{"formula": "SrNiIr", "sg": "Imma", "xc": "DFT-r2SCAN", "largest atomic moment [μB]": 0.30, "magnetisation [T]": 0.07, "size of the spin polarisation at Fermi level [%]": 6, "lead of parallel spins over the best other order [meV per magnetic atom]": 5}
{"formula": "MnV2TeO7", "sg": "P-1, #2", "xc": "DFT-r2SCAN", "largest atomic moment [μB]": 3.97, "magnetisation [T]": 0.57, "lead of parallel spins over the best other order [meV per magnetic atom]": 1}
{"formula": "Fe13Pt3", "sg": "Pm-3m, #221", "xc": "DFT-r2SCAN", "largest atomic moment [μB]": 3.08, "magnetisation [T]": 2.24, "size of the spin polarisation at Fermi level [%]": 42, "lead of parallel spins over the best other order [meV per magnetic atom]": 120}
{"formula": "Ga14AlVO24", "sg": "P1, #1", "xc": "DFT-r2SCAN", "remark": "the magnetic order is undecided", "largest atomic moment [μB]": 1.50, "magnetisation [T]": 0.06, "lead of parallel spins over the best other order [meV per magnetic atom]": 0.0}
{"formula": "Ca24Ru5WO36", "sg": "P-1", "xc": "DFT-r2SCAN", "remark": "the magnetic order is undecided", "largest atomic moment [μB]": 1.09, "magnetisation [T]": 0.11, "lead of parallel spins over the best other order [meV per magnetic atom]": 1}
{"formula": "La5Si3", "sg": "P63/mcm", "xc": "DFT-r2SCAN", "largest atomic moment [μB]": 0.21, "magnetisation [T]": 0.12, "size of the spin polarisation at Fermi level [%]": 34, "lead of parallel spins over the best other order [meV per magnetic atom]": 14}
{"formula": "LuMoO4", "sg": "C2/c, #15", "xc": "DFT-HSE06", "largest atomic moment [μB]": 0.46, "magnetisation [T]": 0.00, "lead of parallel spins over the best other order [meV per magnetic atom]": -4}
{"formula": "TbTiPH", "sg": "P4/nmm, #129", "xc": "DFT-r2SCAN", "remark": "4f moments left out; the magnetic order is undecided", "largest atomic moment [μB]": 0.09, "magnetisation [T]": 0.00, "size of the spin polarisation at Fermi level [%]": 0.00, "lead of parallel spins over the best other order [meV per magnetic atom]": -1.5}
{"formula": "Ce3Mn4Si4", "sg": "Immm, #71", "xc": "DFT-r2SCAN", "remark": "the magnetic order is undecided", "largest atomic moment [μB]": 3.61, "magnetisation [T]": 0.05, "size of the spin polarisation at Fermi level [%]": 17}
{"formula": "CrGeSbO6", "sg": "P-42_1m, #113", "xc": "DFT-HSE06", "largest atomic moment [μB]": 2.41, "magnetisation [T]": 0.00, "lead of parallel spins over the best other order [meV per magnetic atom]": -8}
{"formula": "Ni8Rh15ZrO32", "sg": "P1, #1", "xc": "r²SCAN+U", "remark": "the magnetic order is undecided", "largest atomic moment [μB]": 1.64, "magnetisation [T]": 0.28}
{"formula": "MnZn8", "sg": "I4/mmm, #139", "xc": "DFT-r2SCAN", "largest atomic moment [μB]": 3.65, "magnetisation [T]": 0.00, "size of the spin polarisation at Fermi level [%]": 0.00, "lead of parallel spins over the best other order [meV per magnetic atom]": -16}
{"formula": "CaFe2O4-type NaRh2O4", "xc": "DFT-r2SCAN", "remark": "the magnetic order is undecided", "largest atomic moment [μB]": 0.27, "magnetisation [T]": 0.16, "size of the spin polarisation at Fermi level [%]": 46, "lead of parallel spins over the best other order [meV per magnetic atom]": 2}
{"formula": "Sn24Ge7WTe32", "sg": "R3m, #160", "xc": "r²SCAN+rVV10", "largest atomic moment [μB]": 2.14, "magnetisation [T]": 0.02, "size of the spin polarisation at Fermi level [%]": 79, "lead of parallel spins over the best other order [meV per magnetic atom]": 30}
{"formula": "FeCo2Al2", "sg": "I4/mmm", "xc": "DFT-r2SCAN", "largest atomic moment [μB]": 3.19, "magnetisation [T]": 1.13, "size of the spin polarisation at Fermi level [%]": 98, "lead of parallel spins over the best other order [meV per magnetic atom]": 34}
{"formula": "In7V8WO28", "sg": "C2, #5", "xc": "DFT-r2SCAN", "remark": "the magnetic order is undecided", "largest atomic moment [μB]": 1.00, "magnetisation [T]": 0.22, "size of the spin polarisation at Fermi level [%]": 100, "lead of parallel spins over the best other order [meV per magnetic atom]": 2}
{"formula": "perovskite YCrO3", "xc": "DFT-r2SCAN", "largest atomic moment [μB]": 2.34, "magnetisation [T]": 0.00, "lead of parallel spins over the best other order [meV per magnetic atom]": -34, "measured": "ordered moment 2.45 μB (orthorhombic perovskite, for Cr, 12 K, neutron powder diffraction)"}
{"formula": "3R-NbS2", "sg": "R3m, #160", "xc": "r²SCAN+D4", "largest atomic moment [μB]": 0.44, "magnetisation [T]": 0.00, "lead of parallel spins over the best other order [meV per magnetic atom]": -8}
{"formula": "Mg7PtV8O16", "sg": "P-1", "xc": "DFT-HSE06", "largest atomic moment [μB]": 2.16, "magnetisation [T]": 0.00, "lead of parallel spins over the best other order [meV per magnetic atom]": -218}
{"formula": "Th2Zn17-type Sm2Fe15Al2", "xc": "DFT-r2SCAN", "remark": "4f moments left out", "largest atomic moment [μB]": 2.81, "magnetisation [T]": 1.59, "size of the spin polarisation at Fermi level [%]": 51, "lead of parallel spins over the best other order [meV per magnetic atom]": 104}
{"formula": "EuMn7O12", "sg": "Im-3, #204", "xc": "DFT-r2SCAN", "remark": "the magnetic order is undecided", "largest atomic moment [μB]": 6.44, "magnetisation [T]": 1.19, "size of the spin polarisation at Fermi level [%]": 63, "lead of parallel spins over the best other order [meV per magnetic atom]": -5}
{"formula": "Cu8CrSn3Se4S8", "sg": "Cm, #8", "xc": "DFT-r2SCAN", "largest atomic moment [μB]": 2.73, "magnetisation [T]": 0.00, "size of the spin polarisation at Fermi level [%]": 0.00, "lead of parallel spins over the best other order [meV per magnetic atom]": -17}
{"formula": "PbOs2O6", "sg": "P-31m, #162", "xc": "DFT-r2SCAN", "largest atomic moment [μB]": 1.14, "magnetisation [T]": 0.00, "lead of parallel spins over the best other order [meV per magnetic atom]": -279}
{"formula": "Nd3Ir", "sg": "Pnma, #62", "xc": "r²SCAN+rVV10", "remark": "4f moments left out", "largest atomic moment [μB]": 0.04, "magnetisation [T]": 0.03, "size of the spin polarisation at Fermi level [%]": 4}
{"formula": "Sc3IrO7", "sg": "Pm, #6", "xc": "DFT-r2SCAN", "largest atomic moment [μB]": 0.81, "magnetisation [T]": 0.00}
{"formula": "Cd31Be8NbTe40", "sg": "P1", "xc": "r²SCAN+rVV10", "remark": "the magnetic order is undecided", "largest atomic moment [μB]": 1.83, "magnetisation [T]": 0.01, "lead of parallel spins over the best other order [meV per magnetic atom]": 0.0}
{"formula": "Ti2V2O7", "sg": "C2/m, #12", "xc": "r²SCAN+U", "largest atomic moment [μB]": 1.53, "magnetisation [T]": 0.00, "lead of parallel spins over the best other order [meV per magnetic atom]": -3}
{"formula": "YAl", "sg": "Cmcm, #63", "xc": "DFT-PBEsol", "remark": "the magnetic order is undecided", "largest atomic moment [μB]": 0.06, "magnetisation [T]": 0.04, "size of the spin polarisation at Fermi level [%]": 22, "lead of parallel spins over the best other order [meV per magnetic atom]": 1}
{"formula": "Gd2PI2", "sg": "P-3m1, #164", "xc": "r²SCAN+rVV10", "largest atomic moment [μB]": 7.04, "magnetisation [T]": 0.00, "size of the spin polarisation at Fermi level [%]": 0.00, "lead of parallel spins over the best other order [meV per magnetic atom]": -4}
{"formula": "Ti2Ga5", "sg": "P4/mbm", "xc": "DFT-r2SCAN", "remark": "the magnetic order is undecided", "largest atomic moment [μB]": 0.44, "magnetisation [T]": 0.00, "size of the spin polarisation at Fermi level [%]": 0.00, "lead of parallel spins over the best other order [meV per magnetic atom]": -2}
{"formula": "Cr3IrN", "sg": "Pm-3m, #221", "xc": "DFT-r2SCAN", "largest atomic moment [μB]": 2.15, "magnetisation [T]": 0.34, "size of the spin polarisation at Fermi level [%]": 8, "lead of parallel spins over the best other order [meV per magnetic atom]": -287}
{"formula": "ZrCd7Zn8Sn16Sb32", "sg": "P-4, #81", "xc": "r²SCAN+rVV10", "remark": "the magnetic order is undecided", "largest atomic moment [μB]": 0.74, "magnetisation [T]": 0.00, "size of the spin polarisation at Fermi level [%]": 0.00, "lead of parallel spins over the best other order [meV per magnetic atom]": -1}